DFT results

Q: What does r²SCAN give for hexagonal NbTa4P5 in P-6m2?
A: The bulk modulus is 207 GPa.

Q: What does PBEsol give for tetragonal NbHfC2 in P4/mmm?
A: The bulk modulus is 288 GPa.

Task: estimate the Stillinger-Weber (force field) result for trigonal Cd6S3SeTe2 in P3m1.
Answer: bulk modulus 51 GPa

Task: estimate the PBEsol result for SiC in R-3m.
Answer: bulk modulus 199 GPa
Experimentally, SiC (β (3C), F-43m) has a bulk modulus of 211 GPa (298 K, from elastic constants).

Q: What does PBE+D3 give for rhombohedral bismuth selenide in R-3m?
A: The bulk modulus is 32 GPa.
Experiment gives it a bulk modulus of 32.9 GPa (powder, equation-of-state fit).

Task: estimate the SevenNet-l3i5 (machine-learned potential) result for cubic cuprous oxide in Fm-3m (remark: doubtful: the cell is unstable against strain in DFT).
Answer: bulk modulus 204 GPa
Measurements on Cu2O (cuprite, simple cubic, Pn-3m) find a bulk modulus of 112 GPa (quoted earlier experiment).

Q: What does MACE-MPA-0 (machine-learned potential) give for LiNiSi2 in Cmcm (remark: doubtful: it relaxed to a cell whose proportions differ from the given one's by over 8%)?
A: The bulk modulus is 68 GPa.

Task: estimate the PET-MAD-S 1.6 (machine-learned potential) result for ZnCdGa4Se8 in C2.
Answer: bulk modulus 39 GPa

Task: estimate the PET-MAD-S 1.6 (machine-learned potential) result for Lu2ScGa9 in P-3m1.
Answer: bulk modulus 73 GPa

Q: What does SevenNet-l3i5 (machine-learned potential) give for TiVC2 in Imma?
A: The bulk modulus is 253 GPa.

Q: What does MACE-MPA-0 (machine-learned potential) give for LiCrAsCl in P3m1?
A: The bulk modulus is 41 GPa.

Task: estimate the PET-OMat-S (machine-learned potential) result for TiNbAl6 in C2/m.
Answer: bulk modulus 115 GPa